At the PBE level, a PdPtTe$_{2}$(010) slab (P2$_{1}$/m, No. 11) (film 8.0 angstroms in thickness) shows a WF of 4.58 eV.
At the r²SCAN level, Bi$_{V}$ in VNb$_{2}$CN$_{2}$ (P-6m2, No. 187) (1 out of 4) shows a density of states within about 0.4 eV of the Fermi energy of 0.455 states/eV per atom.
At the PBE level, Mg$_{i}^{0}$ in ordered Mg$_{0.4}$Zn$_{0.6}$O (R3m, No. 160) (30-atom simulation cell) shows a theoretical largest eigenvalue gap in the neighborhood of the Fermi level of 0.520 eV and a theoretical gap between the highest occupied and lowest unoccupied levels of 0.520 eV. In experiments on Mg0.4Zn0.6O (alloy, wurtzite, P63mc), the optical gap is 4.35 eV (film, 298 K, direct-gap plot, excitonic edge, barrier layer, optical transmittance).
At the GFN1-xTB (tight binding) level, GeC$_{3}$ (P-4m2, No. 115) shows an atomic volume of 8.6 A^3/atom.
According to LDA, the (110) surface of HfZrC2 (P4/mmm) (6.9 Å film) has an average nearest-neighbor distance of 2.249 Å, a film thickness measured between the outermost atomic centers of 4.574 Å and a minimum interatomic distance of 2.203 Å.
At the r2SCAN+SOC level, As substituting for Sn (next to 2 Ge and 2 Sn) in Sn2GeSi (Pmm2) (under +0.5% of biaxial strain in the (001) plane ({001} on the underlying tetragonal axes), 25% As) shows a density of states within about 0.4 eV of the Fermi energy of 0.324 states/eV per atom.
According to PBE, W$_{3}$MoSe$_{3}$S$_{3}$Te$_{2}$ (Pm, No. 6) (remark: doubtful: it includes the strain energy of another functional's geometry) has a ΔE$_{mix}$ vs. Pm W$_{3}$MoS$_{6}$Te$_{2}$ and Pm W$_{3}$MoSe$_{6}$Te$_{2}$ of 19.31 meV atom⁻¹.
According to r2SCAN+D4, 2H-gallium antimonide has an atomic volume of 28.4 A^3/atom.
According to LDA, the (100) surface of CaZnBiF (P4/nmm) (6.3 Å film) has a surface energy σ of 0.62 J/m².
At the rev-vdW-DF2 level, a TiGaSb(100) slab (Fdd2, No. 43) (film 4.0 angstroms in thickness) shows a density of states within about 0.2 eV of the Fermi energy of 0.608 states/eV per atom.
According to MACE-MPA-0 (machine-learned potential), a wurtzite Si$_{0.5}$Ge$_{0.5}$(10-10) slab (P6$_{3}$mc, No. 186) (13.6-Å-thick slab passivated with hydrogen) has a surface formation energy with respect to the bulk and H$_{2}$ molecules of 0.143 J/m².
At the PET-MAD-S 1.6 (machine-learned potential) level, ordered Sn$_{0.5}$Ge$_{0.5}$ (P-3m1, No. 164) shows an atomic volume of 29.5 A^3/atom.
At the PBE level, an ordered In$_{0.8}$Al$_{0.2}$As(11-20) slab (R3m, No. 160) (film 4.3 angstroms in thickness) shows a surface energy σ of 0.37 J/m².
At the LDA level, a BiInAsSb(11-20) slab (R3m, No. 160) (film 4.1 angstroms in thickness) shows a WF of 4.44 eV.
At the r²SCAN level, Al$_{As}^{0}$ (site 2 of 6) in Ga$_{5}$AlAs$_{6}$ (P3m1, No. 156) (36-atom simulation cell) shows a theoretical largest eigenvalue gap in the neighborhood of the Fermi level of 0.290 eV and a theoretical gap between the highest occupied and lowest unoccupied levels of 0.000 eV.
According to PBEsol, SnGeSi$_{4}$O$_{12}$ (C2, No. 5) has an enthalpy of formation of -2.42 eV/atom.
According to PBEsol, a Ruddlesden-Popper barium orthoplumbate(001) slab (film 6.6 angstroms in thickness) has an average nearest-neighbor distance of 2.346 Å, a film thickness measured between the outermost atomic centers of 4.253 Å and a minimum interatomic distance of 2.126 Å.
According to r2SCAN+D3(BJ), Mg$_{Au}^{0}$ in Mg$_{4}$Ag$_{3}$Au (Im-3m, No. 229) (64-atom simulation cell) has a density of states within about 0.4 eV of the Fermi energy of 0.265 states/eV per atom.
According to rev-vdW-DF2, ordered HfTe$_{0.5}$Se$_{1.5}$ (P-3m1, No. 164) has an enthalpy of formation of -1.24 eV/atom.
At the rVV10 level, a sheet of Ge2SSe (P21/m) (4 layers) shows a theoretical bandgap of 1.18 eV. In experiments on bulk Ge2SSe (alloy, Pnma), the band gap is 1.38 eV (polarised absorption and photoreflectance).
According to PBE, Mo$_{Zr}$ in ZrWC (P3m1, No. 156) (1 out of 9) has a density of states within about 0.4 eV of the Fermi energy of 0.511 states/eV per atom.
At the PBEsol level, face-centered cubic palladium (remark: doubtful) shows a density of states within about 0.4 eV of the Fermi energy of 1.654 states/eV per atom.
According to HSEsol, a hexagonal zinc metatitanate(0001) slab (film 9.2 angstroms in thickness) has a theoretical bandgap of 4.87 eV. Experimentally, bulk ZnTiO3 (R-3) has a band gap of 3.1 eV.
According to PBEsol, a B2 nickel monoaluminide(110) slab (film 14.2 angstroms in thickness) has an average nearest-neighbor distance of 2.451 Å, a film thickness measured between the outermost atomic centers of 12.32 Å and a minimum interatomic distance of 2.392 Å.